DFT results

Calculations on Y3Rh2Au (P4/mmm, #123) with DFT-r2SCAN yield a plasma frequency of 5.16 eV, a rms Fermi velocity of 6.13 ×10⁵ m/s, a resistivity times mean free path of 12.4 ×10⁻¹⁶ Ω m², a lowest plasma frequency of 5.05 eV, a highest plasma frequency of 5.38 eV and a resistivity times mean free path along best axis of 12.3 ×10⁻¹⁶ Ω m².
Calculations on La2Co2In (Immm, #71) with DFT-r2SCAN yield a mean Bader basin volume (La) of 24.1 Å³, a mean Bader basin volume (Co) of 19.9 Å³ and a mean Bader basin volume (In) of 27.7 Å³.
With DFT-r2SCAN, we obtain for Ag4(SeO4)I2 (Pna2_1, #33) a formation energy of -0.45 eV per atom.
With DFT-r2SCAN, we obtain for Hf (R-3m, #166) a states at the Fermi level of 0.87 per eV per atom.
With r2SCAN+rVV10, we obtain for SiH3I (P2_1/c, #14) a volume of 19.0 Å³ per atom. Measurements on it find a volume of 19.59 Å³/atom (diffraction).
With r2SCAN+rVV10, we obtain for C16H32In2N4 (P-1, #2) a mean Bader basin volume (N) of 10.9 Å³, a mean Bader basin volume (H) of 7.6 Å³, a mean Bader basin volume (In) of 22.3 Å³ and a mean Bader basin volume (C) of 9.3 Å³.
Calculations on Na2LiAlP2 (Cmce) with DFT-r2SCAN yield a distance to the next valence band of 0.00 eV.
Calculations on ordered Hf0.5Zr0.5NbGe (I4mm, #107) with DFT-r2SCAN yield a reflectance (450 nm) of 51 %, a reflectance (550 nm) of 56 %, a reflectance (633 nm) of 55 % and a reflectance (650 nm) of 54 %.
With DFT-r2SCAN, we obtain for Ba3PtAg2 (P2/m, #10) a unscreened plasma energy of free electrons of 2.86 eV, a least unscreened plasma energy over polarisations of 2.27 eV, a lowest plasmon of 6.49 eV, a plasmonic quality −ε1/ε2 at 633 nm of 0.19, a sunlight absorbed by an opaque piece of 52 % and a daylight through a 10 nm film of 52 %.
Calculations on ZrCu4Zn5 (P4/mmm) with DFT-r2SCAN yield a states at the Fermi level per eV per atom of its element (Zr 4d) of 1.33, a states at the Fermi level per eV per atom of its element (Cu 3d) of 0.077 and a states at the Fermi level per eV per atom of its element (Zn 3d) of 0.010.
With DFT-r2SCAN, we obtain for Nb6Mn5Ru (Immm, #71) a states at the Fermi level per eV per atom of its element (Nb 4d) of 0.25, a states at the Fermi level per eV per atom of its element (Mn 3d) of 0.32 and a states at the Fermi level per eV per atom of its element (Ru 4d) of 0.23.
With DFT-r2SCAN, we obtain for LaNiPO (P4/nmm, #129) a plasma frequency of 4.01 eV, a rms Fermi velocity of 5.54 ×10⁵ m/s, a resistivity times mean free path of 17.1 ×10⁻¹⁶ Ω m², a lowest plasma frequency of 0.42 eV, a highest plasma frequency of 4.90 eV and a resistivity times mean free path along best axis of 11.5 ×10⁻¹⁶ Ω m².